DFT results

Task: estimate the PBE result for trigonal ordered CuIn$_{0.5}$Al$_{0.5}$O$_2$ (P$\bar{3}$m1, #164) (remark: doubtful).
Answer: harmonic average of the effective mass of holes over crystal directions 3.100 m₀

Task: estimate the PBE result for orthorhombic CdZnSnO$_4$ (Pmc2$_1$, #26) (P = 8 GPa).
Answer: calculated density 7.306 g/cc, mean NN distance 2.085 Å, distance from cadmium to the closest atom in its first coordination shell 2.193 Å, distance from Cd to its farthest first-shell neighbor 2.513 Å and relative volume change -13.08 %

Task: estimate the PBE result for cubic TiRu (Pm$\bar{3}$m, #221) (with the lattice vectors of TiCo).
Answer: density of states N(E) averaged over approximately E$_F$ ± 0.2 eV 0.264 states/eV per atom and average v$_F$ 7.392 10⁵ m/s

Task: estimate the PBE result for Ni2In-type Cu$_2$In.
Answer: E$_{form}$ 0.08 eV atom⁻¹
Measurements on Cu2In (P63/mmc) find a formation enthalpy of -24 kJ/mol (η).

Q: What does LDA give for cubic KCdF3 (Pm-3m)?
A: The volume per atom is 15.9 A^3/atom.
When KCdF3 (Pnma) is measured, the volume is 16.13 Å³/atom (diffraction).

Task: estimate the r²SCAN+D3(BJ) result for trigonal ordered In$_{0.5}$Ga$_{0.5}$Se (P3m1, #156) (+1.5% equibiaxial strain in (0001), other strain components zero).
Answer: calculated minimum direct band gap 0.708 eV

Q: What does PET-OMat-S (machine-learned potential) give for 2H-Ag?
A: The elastic Debye temperature θ$_D$ is 201.3 K.
Experimentally, Ag (fcc, Fm-3m) has a Debye temperature of 215 K (298 K).

Q: What does PBE give for D022 HfAl$_3$ (I4/mmm, #139)?
A: The C$_{13}$ is 50.58 GPa, the C$_{33}$ is 207.6 GPa, the C$_{44}$ is 89.08 GPa, the ν (Hill average) is 0.190, the polycrystalline P-wave velocity is 5.923 km s⁻¹ and the polycrystalline shear wave velocity is 3.663 km s⁻¹.